vdW-DF-cx run on orthorhombic GeN2Zn(0 1 0), 9.6 Å film finished: calculated min. direct gap = 1.748 eV [measured: bulk GeN2Zn (Pna21): band gap 3.2 eV]
HSE06 hybrid DFT run on C2HfSi(0 1 0) (Pmc21, No. 26), 18.6 Å film finished: calculated min. direct gap = 1.065 eV
WC run on H2InPO5 (P-1) finished: calculated min. direct gap = 3.580 eV
r2SCAN meta-GGA run on BiKSSe(11-20) (R3m, No. 160), 6.2 Å film finished: calculated min. direct gap = 1.392 eV
r2SCAN+D3(BJ)-ATM run on BCuO2 (I-42d, No. 122) finished: calculated min. direct gap = 1.304 eV
mBEEF run on BiSb5SeTe8 (Cm, No. 8), freestanding sheet, 2 layers finished: calculated min. direct gap = 0.578 eV
vdW-DF-C09 run on Ga2SSe (R3m, No. 160) finished: calculated min. direct gap = 1.280 eV
r2SCAN+rVV10 run on Pt2Se3Te (P2/m, No. 10), freestanding sheet, 1 layer finished: calculated min. direct gap = 1.025 eV
HSE06 hybrid DFT run on Mg4Se5Zn(11-20) (R3m, No. 160), 8.3 Å film finished: calculated min. direct gap = 3.505 eV
HSE12 run on KO2Sc(11-20) (P63/mmc, No. 194), 6.4 Å film finished: calculated min. direct gap = 4.055 eV
DFT (PBEsol) run on KBr2 (C2/m), (010) surface, 7.4 Å film finished: calculated min. direct gap = 2.158 eV
HSE06 hybrid DFT run on STe3Zn4(1 0 0) (I-42m, No. 121), 8.8 Å film finished: calculated min. direct gap = 1.502 eV
HSE06 hybrid DFT run on GaIn2P2Sb(1 0 0) (I-4m2, No. 119), 10.5 Å film finished: calculated min. direct gap = 1.106 eV
HSE06 hybrid DFT run on Ga2GeO5 (Cmcm, No. 63) finished: calculated min. direct gap = 4.786 eV
HSE06 hybrid DFT run on beta-PbO2 (P42/mnm), (001) surface, 8.5 Å film finished: calculated min. direct gap = 1.014 eV
DFT (PBEsol) run on ilmenite-type GeMgO3(10-11) (R-3, No. 148), 12.3 Å film finished: calculated min. direct gap = 2.491 eV [measured: bulk GeMgO3 (Pbca): optical gap 5.68 eV (polycrystal, 295 K, diffuse reflectance)]
HSE06 hybrid DFT run on Ba2CdSb2 (Cmc21, No. 36) finished: calculated min. direct gap = 1.033 eV
HSEsol run on InGaAs2 (I-42d), (110) surface, 12.5 Å film finished: calculated min. direct gap = 1.361 eV [measured: Ga0.5In0.5As (alloy, F-43m): band gap 0.72 eV (polycrystal, 300 K, direct, n = 5e16 to 2.5e18 cm-3, photoconductivity)]
r2SCAN meta-GGA run on As2S6Sn3(10-11) (P-3, No. 147), 4.4 Å film finished: calculated min. direct gap = 0.933 eV
HSE06 hybrid DFT run on In2Ga3As3Sb2 (Cm) finished: calculated min. direct gap = 0.356 eV
HSE12 run on Ti2PdS6 (P-1) finished: calculated min. direct gap = 1.631 eV
HSE06 hybrid DFT run on CdMgS2(1 0 0) (P-4m2, No. 115), 10.2 Å film finished: calculated min. direct gap = 3.156 eV
HSE12+SOC run on SrInClBr2 (P21/m), (010) surface, 11.8 Å film finished: calculated min. direct gap = 4.394 eV
rVV10 run on In2Te5 (C2/m), sheet, 1 layer finished: calculated min. direct gap = 1.206 eV
DFT (PBEsol) run on BiPSr2Zn(1 1 0) (Cmc21, No. 36), 8.5 Å film finished: calculated min. direct gap = 0.406 eV
HSE06 hybrid DFT run on GaInSb2(0 1 0) (Pmn21, No. 31), 18.0 Å film finished: calculated min. direct gap = 0.831 eV [measured: bulk Ga0.5In0.5Sb (alloy, F-43m): band gap 0.43 eV]
HISS run on InGa2Al2P5 (Cm), (010) surface, 7.8 Å film finished: calculated min. direct gap = 2.591 eV
mTASK run on BaPdS2(1 1 0) (Cmcm, No. 63), 17.0 Å film finished: calculated min. direct gap = 0.819 eV
N12-SX run on S2SeTeW2 (Cm, No. 8) finished: calculated min. direct gap = 1.814 eV
HSEsol run on Ca2Ni3O8(1 1 0) (C2/m, No. 12), 10.0 Å film finished: calculated min. direct gap = 2.009 eV
HSE06 hybrid DFT run on As2Ga3P(0 1 0) (Cmc21, No. 36), 10.2 Å film finished: calculated min. direct gap = 1.856 eV
GW (G0W0 from PBEsol) run on PbSe5Sr4(1 0 0) (I4/m, No. 87), 9.8 Å film finished: calculated min. direct gap = 3.083 eV